rVV10 gives K2YO6I (#225) a lowest zone-centre optic mode frequency (negative when imaginary) of 77.51 cm⁻¹. GGA-PBEsol predicts that ordered Mg0.5Zn0.5O (#115) has a cell volume per atom of 11.8 Å³ per atom. vdW-DF2 predicts that WZrMo2S8 (#187) has a cell volume per atom of 21.1 Å³ per atom. r²SCAN+D3(BJ) predicts that NaCa2AsO (#123) has a calculated electronic band gap of 1.28 eV. PET-OMat-S (machine-learned potential) predicts that BeCd2Te3 (#9) has a cell volume per atom of 31.0 Å³ per atom. When unstrained AlSb (phase not stated) is measured, the band gap is 1.6 eV (indirect, conduction minimum at X). HSE gives AlSb (#194) (+2% biaxial strain in the (0001) plane) a calculated electronic band gap of 0.00 eV. AM05 gives Sc6BiSb2S3 (#12) a formation energy of -1.39 eV/atom. Hartree-Fock gives CsKAuBi (Ama2) a cell volume per atom of 47.2 Å³ per atom. r²SCAN gives Y2Pt2Zn (#71) a cell volume per atom of 20.5 Å³ per atom. r²SCAN predicts that BeHgS2 (#26) has a formation energy of -0.68 eV/atom. optPBE-vdW predicts that BaPtSi3 (I4mm) has a cell volume per atom of 20.3 Å³ per atom. PBEsol+DMFT gives Ni2CuGa3 (#164) a calculated electronic band gap of 0.00 eV. r²SCAN predicts that Pb2CdS2Se (I4/mmm) has a formation energy of -0.66 eV/atom. MACE-MPA-0 (machine-learned potential) gives SrPdAuSi2 (I-4m2) a lowest zone-centre optic mode frequency (negative when imaginary) of 62.07 cm⁻¹. PET-OMAD-S+D3(BJ) (machine-learned potential) predicts that YPdAs (#216) has a G_Hill of 46.80 GPa, a Young's modulus (Voigt–Reuss–Hill average) of 124.2 GPa, an elastic modulus C11 of 169.4 GPa, an elastic modulus C12 of 95.35 GPa, an elastic modulus C44 of 54.72 GPa and a νH of 0.328. When SiO2 (P3221) is measured, the volume is 12.56 Å³/atom (diffraction). r²SCAN predicts that β-cristobalite SiO2 (I-42d) has a cell volume per atom of 15.0 Å³ per atom. r²SCAN+SOC predicts that K4AuCl3 (#221) has a calculated electronic band gap of 4.08 eV. GW (G0W0 from r²SCAN) predicts that CsRbSrCaAs2 (#25) has a calculated electronic band gap of 2.01 eV. HSE predicts that Cd4Pb2SSe5 (P3m1) (on the lattice of Cd4Hg2SSe5) has a calculated Eg^dir of 1.925 eV. Experimentally, ZnS (4-layer polytype, P63mc) at ambient pressure has a volume of 19.81 Å³/atom (diffraction). r²SCAN predicts that ZnS (#186) (at 2.5 GPa) has a cell volume per atom of 19.0 Å³ per atom. r²SCAN gives Sr2CuO3 (Immm) (+1% uniaxial strain along [001]) a lowest zone-centre optic mode frequency (negative when imaginary) of 118.2 cm⁻¹. PET-MAD-S 1.6 (machine-learned potential) predicts that AuInAt4 (#82) has a formation energy of -0.39 eV/atom. r²SCAN gives AlB4N5 (#82) (+4.5% biaxial strain in the (001) plane) a lowest zone-centre optic mode frequency (negative when imaginary) of 439.8 cm⁻¹, an average κL at 300 K of 84.67 W/(m K), a basal-plane (⊥ c) lattice thermal conductivity at T = 300 K of 81.99 W/(m K), a phonon thermal conductivity along the c-axis at 300 K of 90.04 W/(m K) and an average lattice thermal conductivity of the isotopically pure crystal at 300 K of 90.35 W/(m K). HSE predicts that AuGeAs2 (C2/m) (+3% biaxial strain in the (100) plane) has an electronic density of states near the Fermi level (within about 0.2 eV) of 0.247 states/eV per atom, a mean magnitude of the group velocity on the Fermi surface of 10.23 10⁵ m/s, an energy relative to the unstrained structure of 16.41 meV/atom and a mean biaxial stress (tension positive) of 4.073 GPa. HSE predicts that In4AlP4Sb (Imm2) (-0.75% uniaxial strain along [010]) has a lowest zone-centre optic mode frequency (negative when imaginary) of 41.30 cm⁻¹. GGA-PBEsol gives AuIn3As2Te2 (#115) (+6.75% shear strain between [110] and [001]) (remark: without LO-TO splitting) a highest-frequency Γ mode without LO–TO splitting of 207 cm⁻¹. GGA-PBEsol predicts that Co5NiAl2 (#139) has a net spin moment of 0.82 μ_B/atom. Experimentally, CaCl2 (Pnnm) has a band gap of 10.5 eV (single crystal, XPS and quantum yield). PBEsol+D3(BJ) predicts that CaCl2 (#166) has a calculated electronic band gap of 4.87 eV. rev-vdW-DF2 gives YInSe3 (#156) a hole effective mass mh* harmonically averaged over directions of 0.499 m_0, a G_Hill of 15.92 GPa, a Young's modulus (Voigt–Reuss–Hill average) of 41.20 GPa, an elastic modulus C11 of 72.60 GPa and an elastic modulus C12 of 27.42 GPa. r²SCAN gives PdAg7 (#225) an EPC constant λ of 0.090 and an electron mean free path at 300 K of 66.18 nm. HSE gives Ca2HfZrSbP3 (Pm) (at 2 GPa) a cell volume per atom of 22.1 Å³ per atom. rVV10 predicts that ReSeS (#10) has a cell volume per atom of 20.1 Å³ per atom.